First-principles data

* rhombohedral Nb2CSe2 (R-3m): vdW-DF-cx N(E) within ~0.2 eV of E_F 0.227 states/eV per atom
* tetragonal ZrCoNi2Al4 (P4/mmm): LAK N(E) within ~0.2 eV of E_F 0.453 states/eV per atom
* scheelite-type ZrSiO4, (110) in-plane biaxial strain of +0.75%: CHGNet 0.3.0 (machine-learned potential) strain energy E_s 1.348 meV per atom, mean in-plane stress (negative in compression) 2.835 GPa
* monoclinic ordered CaSi0.25Ge0.75 (Cm): BEEF-vdW (remark: doubtful: it includes the strain energy of another functional's geometry) ΔE_f -0.60 eV atom⁻¹
* trigonal Tl2LiCrH6 (P-3m1): MS2 net magnetic moment μ 0.30 μB per atom
* tetragonal NiZr4N5 (I4/m): PET-OMat-S (machine-learned potential) atomic volume 11.8 A^3/atom
* COS (R3m), at 1.5 GPa: r2SCAN+rVV10 atomic volume 17.6 A^3/atom
* paramontroseite VO2 (Pnma), (010) in-plane biaxial strain of -2.4%: MACE-MPA-0 (machine-learned potential) (remark: doubtful: it relaxed to a cell whose proportions differ from the given one's by over 8%) atomic volume 11.1 A^3/atom [expt.: unstrained VO2 (Pnma): volume = 11.21 Å³/atom (diffraction)]
* orthorhombic K2AgAuS2 (Pmmn): HSE06 calculated band gap 0.67 eV
* tetragonal BaRu2Sb2 (I4/mmm): SG4 calculated band gap 0.00 eV
* monoclinic Hf2TiIrO8 (C2/m): r²SCAN unit-cell parameter a 9.402 Å, lattice parameter b 6.297 Å, c-axis length 4.702 Å, theoretical density 8.652 g/cc, mean nearest-neighbour (NN) spacing 1.991 Å, lattice angle β of the conventional cell 90.58 degrees
* tetragonal MgScRhPt (P4/nmm): SG4 atomic volume 15.8 A^3/atom
* cubic Pt7Sn (Fm-3m): LAK N(E) within ~0.2 eV of E_F 1.060 states/eV per atom
* TiW2 (P63/mmc): r²SCAN c33 346.4 GPa, c44 64.70 GPa, isotropic Poisson ratio (VRH) 0.333, polycrystalline longitudinal elastic wave velocity v_l 5.030 km s⁻¹, shear sound speed (polycrystalline) 2.519 km s⁻¹, Debye characteristic temperature from elastic data 326.0 K
* monoclinic KSbI4 (C2/m), (100) in-plane biaxial strain of +0.75%: r2SCAN+D3(BJ) calculated direct band gap 1.808 eV
* tetragonal MnFe3Co (I4mm): MEAM (force field) lowest zone-center optical phonon frequency (negative if imaginary) 168.8 cm⁻¹
* orthorhombic Co6CuAg (Pmm2), under 2.5 GPa: HSE06 (remark: doubtful: the cells may be in different spin or electronic states, so their differences needn't come from the stated change) N(E) within ~0.2 eV of E_F 0.276 states/eV per atom, spin polarization near E_F -20.51 %, largest atomic spin magnetic moment 2.158 μ_B
* In3Al4As4Bi3 (R3m), at 1 GPa: r²SCAN unit-cell parameter a 4.314 Å, c-axis length 74.44 Å, theoretical density 5.727 g/cc, mean nearest-neighbour (NN) spacing 2.582 Å, distance from indium to the closest atom in its first coordination shell 2.634 Å, distance from In to its farthest first-shell neighbor 2.900 Å
* tetragonal ordered Au3In0.5Al0.5 (P4/mmm), cell parameters taken from Pt6InAl: GGA-PBEsol (remark: without LO-TO splitting) highest-frequency Γ mode without LO–TO splitting 267 cm⁻¹
* HfWN (P4/nmm): BEEF-vdW atomic volume 13.4 A^3/atom
* monoclinic ScPb2TaO6 (P2_1/c), under 6 GPa: r²SCAN relative enthalpy ΔH vs. the Fm-3m polymorph -23.38 meV per atom
* Sr3Au2Fe2O5Se2 (I4/mmm): r²SCAN net magnetic moment μ 0.69 μB per atom
* triclinic C7H7FN2S (P-1), under 2 GPa: HSE06+D3 atomic volume 9.2 A^3/atom
* orthorhombic CoAl2SO8 (Cmmm), (001) in-plane biaxial strain of +1.6%: LDA N(E) within ~0.4 eV of E_F 0.292 states/eV per atom, spin polarization near E_F -47.11 %, largest atomic spin magnetic moment 0.634 μ_B